First-principles data

[PET-MAD-S 1.6 (machine-learned potential)] HfTa5Mo6 in Immm (remark: without LO-TO splitting): highest-frequency Γ mode without LO–TO splitting = 223 cm⁻¹
[DFT (PBEsol)] tin titanium oxide (SnTiO₃) in #11 (remark: without LO-TO splitting): highest-frequency Γ mode without LO–TO splitting = 770 cm⁻¹; vs observed: SnTiO3 (R-3): highest zone-centre phonon 706 cm⁻¹ (powder, 300 K, Raman)
[DFT (PBEsol)] ZrCoNiSn intermetallic in #216 (remark: without LO-TO splitting): highest-frequency Γ mode without LO–TO splitting = 200 cm⁻¹
[DFT (PBEsol)] TiIr₄Al₅ intermetallic in #123 (remark: without LO-TO splitting): highest-frequency Γ mode without LO–TO splitting = 446 cm⁻¹
[hybrid DFT (HSE06)] MgIn₈ intermetallic in #139 (remark: without LO-TO splitting): highest-frequency Γ mode without LO–TO splitting = 150 cm⁻¹
[DFT (PBEsol)] Ru₄RhAl₅ intermetallic in #83 (remark: without LO-TO splitting): highest-frequency Γ mode without LO–TO splitting = 357 cm⁻¹
[PET-MAD-S 1.6 (machine-learned potential)] Y₃Pd₂Zn intermetallic in #164 (remark: without LO-TO splitting): highest-frequency Γ mode without LO–TO splitting = 167 cm⁻¹
[Stillinger-Weber (force field)] CdHg₂S₂Se in #36 (remark: without LO-TO splitting): highest-frequency Γ mode without LO–TO splitting = 354 cm⁻¹
[DFT (PBEsol)] Ca4AuZn in P4/mmm (remark: without LO-TO splitting): highest-frequency Γ mode without LO–TO splitting = 187 cm⁻¹
[MACE-MPA-0 (machine-learned potential)] Y6Sb5Se in C2/m (remark: without LO-TO splitting): highest-frequency Γ mode without LO–TO splitting = 166 cm⁻¹
[DFT (PBEsol)] scandium titanium oxide (ScTiO) in #129 (remark: without LO-TO splitting): highest-frequency Γ mode without LO–TO splitting = 453 cm⁻¹
[PET-OMat-S (machine-learned potential)] Fe2Ir5Ni2 in C2/m (remark: not the ground state; without LO-TO splitting): highest-frequency Γ mode without LO–TO splitting = 233 cm⁻¹
[PET-OMat-S (machine-learned potential)] CaNiPN in P4/nmm (remark: without LO-TO splitting): highest-frequency Γ mode without LO–TO splitting = 950 cm⁻¹
[PET-OMAD-S (machine-learned potential)] MgPdGa intermetallic in #189 (remark: without LO-TO splitting): highest-frequency Γ mode without LO–TO splitting = 266 cm⁻¹
[SevenNet-0 (machine-learned potential)] zirconium gold arsenide (Zr₄AuAs) in #124 (remark: without LO-TO splitting): highest-frequency Γ mode without LO–TO splitting = 241 cm⁻¹
[DFT (PBEsol)] rubidium calcium chloride (RbCa₂Cl₅) in #71 (remark: without LO-TO splitting): highest-frequency Γ mode without LO–TO splitting = 253 cm⁻¹
[DFT (PBEsol)] BaCa4Te5 in C2/m (remark: without LO-TO splitting): highest-frequency Γ mode without LO–TO splitting = 195 cm⁻¹
[DFT (PBEsol)] copper germanide (Cu₅Ge) in #65 (remark: without LO-TO splitting): highest-frequency Γ mode without LO–TO splitting = 237 cm⁻¹
[rVV10] InSiTe₃ in #12 (remark: without LO-TO splitting): highest-frequency Γ mode without LO–TO splitting = 448 cm⁻¹
[DFT (r2SCAN)] Co₂Pd₂Ni₅ intermetallic in #12 (remark: without LO-TO splitting): highest-frequency Γ mode without LO–TO splitting = 263 cm⁻¹
[MACE-MPA-0 (machine-learned potential)] Ni₂AuCuSn₄ intermetallic in #164 (remark: without LO-TO splitting): highest-frequency Γ mode without LO–TO splitting = 213 cm⁻¹
[PET-OMAD-S (machine-learned potential)] Ti₄CuGa₅ intermetallic in #83 (remark: without LO-TO splitting): highest-frequency Γ mode without LO–TO splitting = 268 cm⁻¹
[DFT (PBEsol)] Y3Ru2Ni in P4/mmm (remark: without LO-TO splitting): highest-frequency Γ mode without LO–TO splitting = 216 cm⁻¹
[DFT (PBEsol)] tantalum ruthenium silicide (TaRuSi) in #62 (remark: without LO-TO splitting): highest-frequency Γ mode without LO–TO splitting = 428 cm⁻¹
[DFT (r2SCAN)] Mg₂MnNi₃ intermetallic in #194 (remark: without LO-TO splitting): highest-frequency Γ mode without LO–TO splitting = 327 cm⁻¹
[EAM (force field)] Co₂PtNi intermetallic in #139 (remark: without LO-TO splitting): highest-frequency Γ mode without LO–TO splitting = 280 cm⁻¹
[Stillinger-Weber (force field)] Cd₅ZnS₂Se₄ in #157 (remark: without LO-TO splitting): highest-frequency Γ mode without LO–TO splitting = 363 cm⁻¹
[DFT (PBEsol)] Fe₃Pt₂Ni intermetallic in #12 (remark: without LO-TO splitting): highest-frequency Γ mode without LO–TO splitting = 284 cm⁻¹
[DFT (PBEsol)] Sc₄Cu₂ZnAl intermetallic in #166 (remark: without LO-TO splitting): highest-frequency Γ mode without LO–TO splitting = 309 cm⁻¹
[DFT (PBEsol)] InBSb₂ in #156 (remark: without LO-TO splitting): highest-frequency Γ mode without LO–TO splitting = 509 cm⁻¹
[DFT (PBEsol)] SrCaGa₂ intermetallic in #38 (remark: without LO-TO splitting): highest-frequency Γ mode without LO–TO splitting = 196 cm⁻¹
[PET-OMat-S (machine-learned potential)] TiZnGa intermetallic in #187 (remark: without LO-TO splitting): highest-frequency Γ mode without LO–TO splitting = 253 cm⁻¹